DFT results

formula; symmetry; theory; result; expt.
YbCu3Fe4O12; Im-3; r2SCAN+U; volume per atom 10 Å³ per atom; volume = 9.75 Å³/atom (300 K, diffraction)
CNbTi; P3m1, trigonal; DFT-r2SCAN; "interband contribution to ε2 at 3 eV 15; interband contribution to ε2 at 5 eV 11"; -
TaNiGe; Pnma; DFT-r2SCAN; "Vzz(Ta) 9.70 ×10²¹ V/m²; asymmetry parameter of the electric field gradient at Ta 0.31; Ta quadrupolar coupling constant CQ (absolute value) 744 MHz; highest pure quadrupole resonance frequency of tantalum 158 MHz; Vzz(Ni) 2.15 ×10²¹ V/m²; asymmetry parameter of the electric field gradient at Ni 0.46"; -
GaRh3Y3; Cmcm, orthorhombic; DFT-r2SCAN; "bandwidth of hyperbolic dispersion 0.00 eV; average interband dielectric loss factor ε″ over the 800–2500 nm band 40"; -
Ba2LaNpS6; P2_1/c, monoclinic; DFT-HSE06; computed minimum direct band gap 1.84 eV; -
CrNiSb2; P-3m1, trigonal; DFT-r2SCAN; "3d-projected electron count per Cr site in the occupied bands 5.0; mean energy of the filled chromium 3d states measured from the Fermi level -2.07 eV; 3d-projected electron count per Ni site in the occupied bands 8.9; mean energy of the filled nickel 3d states measured from the Fermi level -2.47 eV; 5s-projected electron count per Sb site in the occupied bands 1.7; mean energy of the filled antimony 5s states measured from the Fermi level -9.93 eV"; -
AmCr2NaO8; I-4m2, tetragonal; DFT-r2SCAN; "energy above the convex hull 0.0 meV/atom; cohesive energy Ec 5.02 eV/atom; theoretical density 5.01 g cm⁻³; formation energy E_f calculated with spin–orbit coupling (SOC) -2.284 eV/atom"; -
B2Mn3; P4/mbm, tetragonal; DFT-r2SCAN; "CIELAB lightness L* 82; CIE a* 1; colour coordinate b* 8; CIELAB chroma C* 8"; -
MnS4Sn2; Imma, orthorhombic; DFT-r2SCAN; "resistivity–mean free path product along the worst axis 46.8 ×10⁻¹⁶ Ω m²; transport spin polarization 36 %"; -
Sc5Y3; P4/mmm, tetragonal; DFT-r2SCAN; "magnetization 0.018 T; spin polarisation at the Fermi level -4 %"; -
Ba2PdPt2; C2/c, monoclinic; DFT-r2SCAN; "Ba-5d N(EF) per eV per Ba atom 0.21; Pd-4d N(EF) per eV per Pd atom 0.19; Pt-5d N(EF) per eV per Pt atom 0.19"; -
B3Mo3Ru; Cmcm, orthorhombic; DFT-r2SCAN; "Mo-4d N(EF) per eV per Mo atom 0.84; Ru-4d N(EF) per eV per Ru atom 0.89; B-2p N(EF) per eV per B atom 0.082"; -